DFT results

We ran DFT-PBEsol on ScGaAl in P4/nmm, No. 129 and found that its V/N is 17.9 Å³/atom.

We ran DFT-r2SCAN on Fe₅Ir in Cmmm, No. 65 and found that its density of states N(E) averaged over approximately E_F ± 0.2 eV is 0.524 states/eV per atom, its spin polarization ratio near the Fermi energy is -42.40 % and its maximum atom-resolved spin moment is 2.915 μ_B.

We ran rVV10 on Zr₂SiAsTe₂ in P4̄m2, No. 115 (+0.75% (001) biaxial strain) and found that its calculated VBM–CBM gap is 0.00 eV.

We ran r²SCAN+rVV10 on MgTe in R3m and found that its V/N is 33.4 Å³/atom. In experiments on MgTe (P63mc), the volume is 32.42 Å³/atom (diffraction).

When Cu₂ZrBi₂ in P3̄m1, No. 164 is calculated with DFT-PBEsol, the density of states N(E) averaged over approximately E_F ± 0.2 eV is 0.406 states/eV per atom, the G_VRH is 15.66 GPa, the modulus of elasticity (Hill average) is 42.22 GPa, the elastic constant C11 is 113.5 GPa, the elastic constant C12 is 59.64 GPa and the elastic constant C13 is 19.82 GPa.

We ran MACE-MPA-0 (machine-learned potential) on BaLaAgO4 in I4mm and found that its V/N is 15.9 Å³/atom.

When Sc4Ir2Cu in R-3m is calculated with DFT-PBEsol, the calculated VBM–CBM gap is 0.00 eV.

When LuMgTi₄Co₆ in I4/mmm, No. 139 is calculated with DFT (LDA) (remark: doubtful: it includes the strain energy of another functional's geometry), the E_f is -0.37 eV/atom.

When Sr₂Li₂SiGe in P4mm, No. 99 is calculated with DFT-r2SCAN, the calculated VBM–CBM gap is 0.00 eV.

We ran DFT-r2SCAN on Rh₂As₂SeS in P2₁, No. 4 and found that its frequency of the highest optical mode at Γ in the computed cell is 361.3 cm⁻¹ and its ΔE_mix vs. P213 RhAsS and P213 RhAsSe is 12.08 meV/atom.

When Ti₂Os in P3̄m1, No. 164 is calculated with WC, the density of states N(E) averaged over approximately E_F ± 0.2 eV is 0.921 states/eV per atom, the spin polarization ratio near the Fermi energy is 0.40 % and the maximum atom-resolved spin moment is 0.831 μ_B.

We ran DFT-HSE06 on ZnS in P3m1 and found that its lowest q = 0 optical phonon frequency ν_opt (minus sign if imaginary) is 33.72 cm⁻¹.

When TaRe in Pm3̄m, No. 221 is calculated with AM05, the V/N is 15.9 Å³/atom.

When ScBi₅Ga₂O₂ in I4/mmm, No. 139 is calculated with MACE-MPA-0 (machine-learned potential) (remark: doubtful: the cell and its end members may not have kept one structure), the ΔE_mix vs. Pm3̄m Sc₃GaO and Pm3̄m Bi₃GaO is -6.479 meV/atom.

We ran DFT-PBEsol on PdNiBi in P6̄2m, No. 189 and found that its G_VRH is 15.79 GPa, its modulus of elasticity (Hill average) is 44.83 GPa, its elastic constant C11 is 121.1 GPa, its elastic constant C12 is 100.7 GPa, its elastic constant C13 is 65.89 GPa and its elastic constant C33 is 132.3 GPa.

We ran optB88-vdW on In2ZrF6 in P-3m1 and found that its Debye temperature from elastic wave velocities is 183.9 K.